We ran HSE06 hybrid DFT on LuInC3N6 (space group R3) and found that its cell volume per atom is 14.8 Å³ per atom.

When NiPdFe₂Mn₂ (space group P2/m, No. 10) is calculated with optPBE-vdW, the mean density of states in a window of roughly ±0.2 eV centred on E_F is 0.997 states/eV per atom, the spin polarization near the Fermi level is -23.71 % and the highest spin magnetic moment among all atomic sites is 3.289 μ_B.

We ran PET-OMAD-S (machine-learned potential) on Li2SrGeSe2S2 (space group Fmm2) and found that its E_f is -1.20 eV per atom.

When TlKRb₂Br₄ (space group P2/m, No. 10) is calculated with HLE16, the calculated bandgap energy is 5.44 eV.

When Pb₃CdTeSSe₂ (space group Amm2, No. 38) is calculated with DFT-LDA, the calculated bandgap energy is 0.00 eV.

We ran WC on PtCaTe (space group I4₁md, No. 109) and found that its cell volume per atom is 24.5 Å³ per atom.

We ran r2SCAN meta-GGA on CoYSi (space group P4/nmm, No. 129) and found that its cell volume per atom is 17.3 Å³ per atom.

We ran DFT (PBEsol) on CaLiSeCl (space group R3m, No. 160) and found that its K_0 is 22 GPa.

We ran r²SCAN+D3(BJ) on GaS (space group R3̄m, No. 166) (-0.5% uniaxial deformation along [0001]) and found that its cell volume per atom is 21.4 Å³ per atom. As measured, unstrained GaS (P63/mmc) has a volume of 21.57 Å³/atom (diffraction).

We ran AM05 on Sn₂Fe (space group P4/mmm, No. 123) and found that its mean density of states in a window of roughly ±0.4 eV centred on E_F is 0.855 states/eV per atom, its spin polarization near the Fermi level is -48.10 % and its highest spin magnetic moment among all atomic sites is 1.762 μ_B. In the lab, Sn2Fe (tetragonal, I4/mcm) shows an ordered moment of 1.6 μB (for Fe, neutron diffraction).

When GaIn₆SbAs₆ (space group R3m, No. 160) is calculated with HSE06 hybrid DFT, the calculated E_g (direct) is 0.242 eV.

When TaLaBa₂O₆ (space group P2₁/c, No. 14) is calculated with optB86b-vdW (remark: doubtful: it includes the strain energy of another functional's geometry), the E_f is -3.37 eV per atom.

When V3WRu2 (space group P4/mmm) is calculated with DFT-LDA, the mean density of states in a window of roughly ±0.2 eV centred on E_F is 0.957 states/eV per atom.

We ran vdW-DF3-opt1 on Mg₂RbCsSb₂ (space group P4mm, No. 99) and found that its cell volume per atom is 34.1 Å³ per atom.

We ran DFT-LDA on SiO₂ (space group C2, No. 5) and found that its calculated bandgap energy is 5.71 eV. In experiments on SiO2 (phase not stated), the band gap is 9.0 eV (300 K).

When SrCr2C2 (space group I4/mmm) (+1% biaxial strain in the (001) plane, other dimensions held) is calculated with DFT (PBEsol) (remark: without LO-TO splitting), the highest optical phonon frequency at Γ is 620 cm-1.

When GaIn₄As₅ (space group Imm2, No. 44) is calculated with HSE06 hybrid DFT, the calculated E_g (direct) is 0.428 eV and the hole effective mass (harmonic mean over directions) is 0.071 m₀. As measured, In0.8Ga0.2As (alloy, zinc blende, F-43m) has a band gap of 0.55 eV (film, 77 K, photoluminescence).

We ran HSE06 hybrid DFT on Zr₂N (space group R3̄m, No. 166) and found that its cell volume per atom is 16.2 Å³ per atom.

When L10 PtV is calculated with PET-OMat-S (machine-learned potential), the cell volume per atom is 14.3 Å³ per atom. Experiment gives it a volume of 14.08 Å³/atom (diffraction).

When LiYS2 (space group P4/mmm) is calculated with DFT (PBEsol) (remark: without LO-TO splitting), the highest optical phonon frequency at Γ is 307 cm-1.

When Cu₂RhAu (space group P4/mmm, No. 123) is calculated with PET-OMAD-S (machine-learned potential) (remark: doubtful: it relaxed to a cell whose proportions differ from the given one's by over 8%), the C44 is 89.89 GPa, the Voigt-Reuss-Hill Poisson ratio ν_VRH is 0.378, the longitudinal sound speed in the polycrystalline material is 4.289 km s⁻¹, the S-wave velocity of the polycrystalline material is 1.902 km s⁻¹ and the θ_D^el is 269.8 K.

We ran DFT (PBEsol) on Zn₂Si₂PAs₃ (space group C2, No. 5) ((001) in-plane biaxial strain of +1%) (remark: doubtful) and found that its relative permittivity ε_r (electronic contribution, averaged over directions) is 12.51 and its polarization-averaged long-wavelength refractive index is 3.537.

When CO₂ (space group R3̄m, No. 166) (pressurized to 1.5 GPa) is calculated with HSE06+D3, the softest optical mode frequency at q = 0 (negative if unstable) is 174.0 cm-1.

We ran r²SCAN-L on K3Ag3P2 (space group R-3m) and found that its electron effective mass is 0.32 m₀.

We ran r2SCAN meta-GGA on SnRh₃ (space group Pm3̄m, No. 221) (fixed Ni₃Sn cell) and found that its intrinsic resistivity at 300 K is 8.4 μΩ cm.

We ran HSE06 hybrid DFT on Sn₃Si₅ (space group R3m, No. 160) and found that its cell volume per atom is 25.3 Å³ per atom.

When OsTi₃ (space group Immm, No. 71) is calculated with DFT (PBEsol), the K_0 is 170 GPa.

When Zn₂PdHf (space group F4̄3m, No. 216) is calculated with DFT (PBEsol), the softest optical mode frequency at q = 0 (negative if unstable) is 126.6 cm-1.

We ran DFT (PBEsol) on Au₆Sb₃Te₂Se (space group Cm, No. 8) and found that its E_f is -0.04 eV per atom.

When Ru₃NbSi₄ (space group R3, No. 146) (fixed NbCo₃Si₄ cell) is calculated with r2SCAN meta-GGA, the softest optical mode frequency at q = 0 (negative if unstable) is 172.8 cm-1.

When TiCu₂Ag₂S₄ (space group I4̄2m, No. 121) is calculated with MS-PBEl, the calculated bandgap energy is 1.69 eV.

When Zn2Al3 (space group R-3m) is calculated with r²SCAN+SOC, the E_f is 0.03 eV per atom.